ThHfO4 (C2/c, no. 15) | r²SCAN | total magnetic moment per atom: 0.0 μ_B/atom
Ta2IrB6 (P-6m2, no. 187), no spin | PBE | calculated band gap: 0.0 eV
CdI2-type vanadium(II) bromide | constrained RPA (on PBEsol's bands without spin) | partially screened Coulomb interaction U of the frontier d bands (cRPA): 3.1 eV | on-site exchange interaction J of the frontier d bands in the constrained random-phase approximation: 0.39 eV | U/W for the frontier d manifold in the constrained random-phase approximation: 2.93 | ratio of the intersite electron-transfer energy cost to the hopping-induced orbital broadening: 3.21
K2LiAlSb2 (Ibam) | PBE | calculated density: 3.21 g/cm³ | energy above the lowest-energy combination of other phases: -68 meV/atom | cohesive energy: 2.56 eV atom⁻¹
TaFeAs (Pnma, no. 62) | r²SCAN | calculated density: 12.48 g/cm³ | density of states at the Fermi energy: 0.29 per eV per atom
Ti2SnB2 (P-6m2, no. 187) | PBE | total magnetic moment per atom: 0.0 μ_B/atom
MnZnSb (P2_1/m, no. 11) | r²SCAN | calculated density: 7.09 g/cm³ | energy above the lowest-energy combination of other phases: 38 meV/atom | density of states at the Fermi energy: 0.40 per eV per atom [expt.: MnZnSb (ZrSiSe type, P4/nmm): density 7.11 g/cm³ (refined occupancies Mn 0.889, Zn 0.942, X-ray diffraction)]
CaPt(OH)6 (R3) | r²SCAN+rVV10 | total magnetic moment per atom: 0.0 μ_B/atom
Ca2CoNiGe4 (Amm2, no. 38) | r²SCAN | average volume per atom: 18 Å³ per atom
IrTeCl (Pmn2_1, no. 31) | r²SCAN+D4 | calculated density: 8.57 g/cm³
Pt3Ga3Sn4 (Im-3m, no. 229) | r²SCAN | calculated density: 10.46 g/cm³ | energy above the lowest-energy combination of other phases: 171 meV/atom | cohesive energy: 4.17 eV atom⁻¹ | density of states at the Fermi energy: 0.34 per eV per atom
SeICl3 (I-43m) | r²SCAN+D4 | calculated density: 3.03 g/cm³ | energy above the lowest-energy combination of other phases: 53 meV/atom
KSb(AsO4)2 (P-3, no. 147) | HSE06 | calculated minimum direct band gap: 4.59 eV
Ca2Au2O5 (P4_2/m, no. 84) | PBE | calculated density: 7.11 g/cm³ | energy above the lowest-energy combination of other phases: 67 meV/atom | cohesive energy: 4.27 eV atom⁻¹
Fe4AlSi8 (P4/mmm, no. 123) | r²SCAN | average volume per atom: 13 Å³ per atom
K3FeF5 (C2/c) | r²SCAN+U (remark: the magnetic order is undecided) | site magnetic moment (max.): 3.43 Bohr magnetons | saturation magnetisation μ_0M_s: 0.33 T | min(E_non-FM) − E_FM: 0.0 meV per magnetic atom
CaBeB (P6_3/mmc, no. 194) | r²SCAN | total magnetic moment per atom: 0.0 μ_B/atom
LiH2PO4 (P1) | r²SCAN+D4 | average volume per atom: 10 Å³ per atom [expt.: LiH2PO4 (Pna21): volume 10.29 Å³/atom (diffraction)]
LaNi2AsN (Cmcm, no. 63) | r²SCAN | calculated density: 7.87 g/cm³ | cohesive energy: 5.01 eV atom⁻¹ | density of states at the Fermi energy: 0.70 per eV per atom
rubidium germanium chloride (R3c, no. 161) | r²SCAN | total magnetic moment per atom: 0.0 μ_B/atom
NiTa2Se4 (P-3m1, no. 164) | r²SCAN+rVV10 | formation energy from the elements: -0.7 eV atom⁻¹
LaMgPdHg (Cmc2_1, no. 36) | PBE | calculated density: 8.30 g/cm³ | energy above the lowest-energy combination of other phases: 22 meV/atom | cohesive energy: 3.03 eV atom⁻¹ | density of states at the Fermi energy: 0.47 per eV per atom
VF5 (C2221) | r²SCAN+U | formation energy from the elements: -2.8 eV atom⁻¹ [expt.: VF5 (orthorhombic, Pnma): formation enthalpy -2.558 eV/atom]
Ba3MnFe2O9 (P-6m2, no. 187) | r²SCAN | calculated density: 6.33 g/cm³ | energy above the lowest-energy combination of other phases: 9 meV/atom | cohesive energy: 5.32 eV atom⁻¹
rhombohedral perovskite cesium germanium chloride | r²SCAN+rVV10 | calculated minimum direct band gap: 1.99 eV
ZnFe2Se4 (I-4, no. 82) | r²SCAN | total magnetic moment per atom: 0.0 μ_B/atom
HgNiMn2Se4 (Pmn2_1, no. 31) | r²SCAN | formation energy from the elements: -0.6 eV atom⁻¹
Na3BiO4 (C2/c, no. 15) | PBE | calculated minimum direct band gap: 0.92 eV [expt.: Na3BiO4 (monoclinic, P2/c): band gap 2.61 eV (powder)]
MnRhIr (I4mm, no. 107) | r²SCAN | average volume per atom: 14 Å³ per atom
HoNi2Si2 (I4/mmm) | r²SCAN | formation energy from the elements: -0.9 eV atom⁻¹
MnFe2Sb2O10 (C2, no. 5) | r²SCAN+U | average volume per atom: 11 Å³ per atom
Cs3Na(CN)2 (P-3m1) | HSE06 | calculated band gap: 0.5 eV